DSH+SOC gives ordered PbCdS$_{1.5}$Se$_{0.5}$ (#166) (under +3.6% shear between [1$\bar{1}$00] and [0001]) a computed smallest valence-to-conduction band gap at the same k-point of 1.070 eV.
PET-OMat-S+D3(BJ) (machine-learned potential) gives ordered GaMo$_{0.5}$W$_{0.5}$O$_4$F (#115) (under uniaxial strain of +0.8% in the [100] direction) a ΔE vs. the undeformed cell of 0.416 meV atom⁻¹ and a tension-positive uniaxial stress of 1.278 GPa.
TASK predicts that zinc-blende aluminum nitride (under +3.38% shear between [110] and [001]) has a computed smallest valence-to-conduction band gap at the same k-point of 5.606 eV. When AlN (F-43m) is measured, the smallest direct gap is 5.93 eV (film, spectroscopic ellipsometry).
PET-OMat-S (machine-learned potential) gives NiRhF$_6$ (#148) a frequency of the lowest Γ-point optical mode (negative values denote imaginary frequencies) of 129.1 cm^-1.
HSE12s gives Sr2MgGa7 (C222) a computed band gap E$_g$ of 0.00 eV.
HSEsol gives Ta$_3$Cr$_2$ (#139) (using the Ta$_3$Mo$_2$ cell parameters) (remark: without LO-TO splitting) a highest phonon wavenumber at q = 0 (without LO–TO splitting) of 258 cm^-1.
r²SCAN+rVV10 predicts that Ti$_6$Nb$_3$NiPd$_2$ (#65) has an average volume per atom of 15.9 Å^3/atom.
r²SCAN predicts that Sc$_2$TiZnC (#123) has a frequency of the lowest Γ-point optical mode (negative values denote imaginary frequencies) of 116.5 cm^-1.
r²SCAN gives TiCrSe$_2$ (#162) (remark: doubtful: it relaxed to a cell whose proportions differ from the given one's by over 8%) a density of states N(E) averaged over approximately E$_F$ ± 0.4 eV of 0.628 states/eV per atom, a DOS spin polarization near E$_F$ of 52.26 % and a largest local magnetic moment (spin contribution) of 3.914 μB.
r²SCAN predicts that LaW$_2$Si$_2$C (#123) has a formation enthalpy of -0.44 eV per atom.
PET-OMat-S (machine-learned potential) gives barium aluminum niobate (Ba$_2$AlNbO$_6$) (#225) a Hill-averaged Poisson ratio of 0.262, a polycrystalline longitudinal sound velocity of 6.691 km/s, a transverse acoustic velocity v$_T$ in polycrystalline form of 3.801 km/s and an elastic Debye temperature θ$_D$ of 533.0 K.
GGA-PBEsol predicts that K2NaTaO8 (I-42m) (remark: without LO-TO splitting) has a highest phonon wavenumber at q = 0 (without LO–TO splitting) of 889 cm^-1.